Experiment gives GeZrO4 (I41/a) a volume of 10.41 Å³/atom (diffraction). When GeZrO<sub>4</sub> in Cmmm is calculated with DFT (r2SCAN), the volume is 11.1 Å³ per atom.

In experiments on Pd (fcc, Fm-3m), the mean surface energy is 2.1 J/m². We ran DFT (PBE) on a (111)-oriented palladium surface (film 6.7 angstroms in thickness) (remark: doubtful: it includes the strain energy of another functional's geometry) and found that its surface energy γ is 1.33 J/m^2.

We ran DFT (PBEsol) on a (11-20)-oriented GdZnSi surface in P-6m2 (film 8.2 angstroms in thickness) and found that its net magnetization is 2.44 μ_B/atom.

When the (11-20) surface of Be3ZnS2Se2 in R3m (7.2 Å film) is calculated with DFT (PBEsol), the computed direct gap E<sub>g</sub>,dir is 2.825 eV.

We ran DFT (PBEsol) on a neutral Cu vacancy in AgCuIn4 in I422 (24-atom cell, from the pure elements) and found that its defect formation enthalpy ΔH<sub>f</sub> is 0.32 eV.

We ran DFT (PBE) on a (100)-oriented IrCo<sub>4</sub> surface in C2/m (film 3.6 angstroms in thickness) and found that its WF is 4.55 eV.

When a (010)-oriented SrCaSn surface in Pnma (film 10.3 angstroms in thickness) is calculated with DFT (PBEsol), the IP is 3.03 eV.

When Al2PAs in P-4m2 is calculated with DFT (PBE), the computed maximum gap around the Fermi energy is 1.315 eV and the computed E<sub>gap</sub> (HOMO-LUMO) is 1.315 eV.

When TaW3S8 in P-6m2 is calculated with PBE+D3(BJ), the unit-cell edge length a is 3.191 Å and the lattice parameter c is 24.13 Å.

When Pd<sub>6</sub>BiSb<sub>3</sub>Se<sub>4</sub> in Cm is calculated with PET-OMAD-S (machine-learned potential), the E<sub>f</sub> is -0.38 eV/atom.

We ran DFT (LDA) on a (010)-oriented silver(II,III) oxide surface in P2<sub>1</sub>/c (film 4.6 angstroms in thickness) and found that its WF is 6.72 eV.

We ran DFT (PBEsol) on B<sub>2</sub>NAs in Pm and found that its unit-cell edge length a is 5.787 Å, its cell parameter along the b axis is 2.838 Å and its lattice parameter c is 7.440 Å.

We ran DFT (r2SCAN) on L10 AgPd and found that its mean density of states in a window of roughly ±0.4 eV centred on E<sub>F</sub> is 0.454 states/eV per atom.

We ran DFT (PBE) on a (001)-oriented WMoC surface in P2<sub>1</sub>/c (film 9.1 angstroms in thickness) and found that its surface energy γ is 3.07 J/m^2.

We ran PW91 on Si<sub>4</sub>Ge<sub>3</sub>C in P-43m (remark: doubtful: it includes the strain energy of another functional's geometry) and found that its alloy formation enthalpy from the F-43m parent compounds SiC and SiGe is 268.2 meV/atom.

When the (110) surface of Cs3BrI2 in P4/mmm (6.3 Å film) is calculated with DFT (LDA), the IP is 5.32 eV.

Measurements on Fe3Sn (P63/mmc) find an ordered moment of 2.2 μB (for Fe, saturation magnetisation). When Fe3Sn in Fm-3m is calculated with DFT (PBEsol), the mean density of states in a window of roughly ±0.2 eV centred on E<sub>F</sub> is 0.853 states/eV per atom, the average Fermi velocity is 3.306 10⁵ m/s, the spin polarization near E<sub>F</sub> is -34.06 % and the max. atomic spin moment m<sub>s</sub> is 2.555 μ_B.

We ran MACE-MPA-0+D3(BJ) (machine-learned potential) on ordered InP<sub>0.5</sub>As<sub>0.5</sub> in R3m and found that its volume is 27.2 Å³ per atom.

We ran PBE+D3 on InGa<sub>5</sub>As<sub>6</sub> in Pmm2 and found that its computed E<sub>gap</sub> (HOMO-LUMO) is 0.117 eV.

When a (10-10)-oriented NbMo<sub>2</sub> surface in P-3m1 (film 15.5 angstroms in thickness) is calculated with DFT (PBEsol), the surface energy γ is 3.20 J/m^2.

When a free-standing 2D crystal of FePTe<sub>3</sub> in C2/m (2 layers thick) is calculated with optB86b-vdW (remark: doubtful), the mean density of states in a window of roughly ±0.2 eV centred on E<sub>F</sub> is 0.588 states/eV per atom.

When a (110) film of CsCl (about 8 Å thick, with Tl for the outermost Cs) is calculated with PBE0@PBE, the computed band gap is 4.10 eV.

When cesium tetrabromopalladate(II) in P4/mmm is calculated with PET-OMAD-S (machine-learned potential), the E<sub>f</sub> is -1.32 eV/atom.

When a (100)-oriented RuNiGe<sub>2</sub> surface in P2<sub>1</sub> (film 9.5 angstroms in thickness) is calculated with DFT (PBE), the WF is 4.39 eV.